Calculated properties

Within LAK, WTaO₄ [P4̄2₁m] (-3% [100] uniaxial strain) is found to have an electronic density of states near the Fermi level (within about 0.4 eV) of 0.335 states/eV per atom.

Nb₃Ta₂TiN₆ [P3m1] (+0.8% equibiaxial strain in (0001)) was studied in LAK, where its electronic density of states near the Fermi level (within about 0.4 eV) equals 0.279 states/eV per atom.

NaVO2 [C2/m] was studied in DFT (LDA), where its electronic density of states near the Fermi level (within about 0.4 eV) equals 0.569 states/eV per atom and its largest atomic spin magnetic moment equals 1.643 μB. Experiment gives NaVO2 (C2/m) an ordered moment of 0.98 μB (powder, for V).

TiZn2 [P63/mmc] was studied in WC, where its electronic density of states near the Fermi level (within about 0.4 eV) equals 0.695 states/eV per atom, its spin polarization P close to the Fermi level equals -12.36 % and its largest atomic spin magnetic moment equals 0.915 μB.